DFT results

Ba2 O6 Ru1 Ta1 (space group Fm-3m) by PBE → density of states within about 0.2 eV of the Fermi level 0.334 states/eV per atom
NiAs-type chromium antimonide (space group P6_3/mmc), in the ferromagnetic phase by PBEsol → magnetic moment 1.30 μB/atom
reidite (zirconium silicate) (space group I4_1/a), -1% (100) biaxial strain by PBEsol → lattice constant c 10.36 Å, density 5.243 g/cm³, mean distance to the nearest neighbour 1.737 Å, shortest distance from O to its first shell of neighbours 1.655 Å, longest distance from O to its first shell of neighbours 1.658 Å, strain normal to the (100) plane 0.832 % [experimental value: unstrained ZrSiO4 (I41/a): a = 4.776, c = 10.62 Å (diffraction); unstrained ZrSiO4 (scheelite type, I41/a): density = 5.19 g/cm³]
nickel (space group I4/mmm) by PET-OMat-S (machine-learned potential) → highest zone-centre vibration of the computed cell 292.2 cm⁻¹
Ag1 Al5 S8 (space group F-43m) by PBE → volume 18.9 Å³/atom
titanium orthosilicate (space group F-43m) by PBE0 → computed smallest direct gap 6.883 eV
beta′-AgZn (space group Pm-3m), +1% strain applied along the [111] axis by PBE+D3 → density of states within about 0.2 eV of the Fermi level 0.250 states/eV per atom, mean Fermi velocity 14.07 10⁵ m/s
In2 Li1 Rh1 (space group Fm-3m) by LDA+SOC → density of states within about 0.2 eV of the Fermi level 0.357 states/eV per atom, mean Fermi velocity 9.126 10⁵ m/s
Sb1 Se4 V1, two-dimensional structure, +0.8% in-plane uniaxial strain perpendicular to the shortest lattice vector by PBEsol → lattice constant a 3.506 Å, lattice constant b 6.680 Å, mean distance to the nearest neighbour 2.518 Å, height between the outermost atoms 3.083 Å, shortest distance from Sb to its first shell of neighbours 2.730 Å, longest distance from Sb to its first shell of neighbours 2.739 Å
Ge1 Pb3 S4 (space group P4/mmm) by LDA → shear modulus (Hill average) 37.97 GPa, Young's modulus (Hill average) 95.76 GPa, elastic constant C11 118.1 GPa, elastic constant C12 71.23 GPa, elastic constant C13 14.83 GPa, elastic constant C33 162.8 GPa
ReMoWSe9 (space group P3m1) by rSCAN → volume 30.8 Å³/atom
O5 Sn1 W1 (space group Pm), P = 15 GPa by PBE (remark: doubtful: the gap is so narrow that the bands may be crossed or inverted) → computed band gap 0.02 eV
rock-salt ScN (space group Fm-3m) by AM05+SOC → density of states within about 0.2 eV of the Fermi level 0.026 states/eV per atom
Hf1 Se6 V1 Zr1, two-dimensional structure by PW91 → magnetic moment 0.20 μB/atom
half-Heusler YAuSn (space group F-43m) by MACE-MPA-0 (machine-learned potential) → bulk modulus 84 GPa
Al1 La2 O6 Ru1 (space group P4/mmm) by WC → magnetic moment 0.07 μB/atom